| Formula | Space group | System | Functional | Remark | Highest phonon wavenumber at q = 0 (without LO–TO splitting) [cm⁻¹] | lab value |
|---|---|---|---|---|---|---|
| hexagonal gallium(III) sulfide | - | (0001) plane strained biaxially by -1% | PBEsol | without LO-TO splitting | 396 | unstrained Ga2S3 (Cc): highest zone-centre phonon = 407 cm⁻¹ (powder, Raman scattering) |
| Ga₃ScO₆ | #148 | - | MACE-MPA-0 (machine-learned potential) | without LO-TO splitting | 690 | - |
| Zr₂Ta₂SiGe | #74 | +2% equibiaxial strain in (001), other strain components zero | r2SCAN | without LO-TO splitting | 331 | - |
| ScFClI | #160 | - | HSE06+D3(BJ) | without LO-TO splitting | 357 | - |
| GeH4 | C2/c | at 8 GPa | r2SCAN+rVV10 | without LO-TO splitting | 2253 | - |
| K₅AuCl₄ | #12 | - | r2SCAN | without LO-TO splitting | 162 | - |
| calcium metaniobate | #12 | - | PET-MAD-S 1.6 (machine-learned potential) | without LO-TO splitting | 845 | CaNb2O6 (Pbcn): highest zone-centre phonon = 904 cm⁻¹ (powder, FT-Raman at room temperature) |
| CuAl2-type In2Cu | I4/mcm | +4.5% shear strain between [001] and [100] | HISS | without LO-TO splitting | 174 | - |